Within revPBE, ThSi2-type BaGe2 is found to have a unit cell dimension a of 4.862 Å and a unit-cell edge length c of 14.986 Å. Experimentally, it has a = 4.755, c = 14.731 Å (diffraction).